1. Sr2InBi5 (space group I4/mmm), started as I4/mmm: r²SCAN V/N 32 Å³ per atom
2. ZrMn6GaSi5 (space group #187): GGA-PBEsol V/N 13 Å³ per atom
3. ZrNiGe (space group Pnma), +2% uniaxial strain along [010]: r²SCAN V/N 16 Å³ per atom
4. B2 MnPd (space group Pm-3m): MS1 (remark: not the ground state) V/N 15 Å³ per atom; vs measured: volume 15.63 Å³/atom (diffraction)
5. V6OsCo (space group #200): GGA-PBEsol V/N 13 Å³ per atom
6. BaAuP (space group #187), +1.5% uniaxial strain along [0001]: r²SCAN V/N 26 Å³ per atom
7. stannite-type Cu2ZnSnS4: GGA-PBEsol V/N 19 Å³ per atom; vs measured: Cu2ZnSnS4 (I-4): volume 20.02 Å³/atom (293 K, diffraction)
8. C6F4I2 (space group #14), at 0.5 GPa: HSE06+D3 V/N 18 Å³ per atom; vs measured: C6F4I2 (P21/c) at ambient pressure: volume 17.39 Å³/atom (180 K, diffraction)
9. Al3Cu4 (space group I4/mmm), +0.5% uniaxial strain along [001]: SevenNet-0 (machine-learned potential) V/N 13 Å³ per atom
10. CdBe3S3Se (space group #38): r²SCAN V/N 18 Å³ per atom
11. C14H12O8S4 (space group #2), +2% biaxial strain in the (001) plane: HSE06+D3 V/N 12 Å³ per atom; vs measured: unstrained C14H12O8S4 (P-1): volume 11.43 Å³/atom (100 K, diffraction)
12. Y2ZnIn (space group #44): GGA-PBEsol V/N 24 Å³ per atom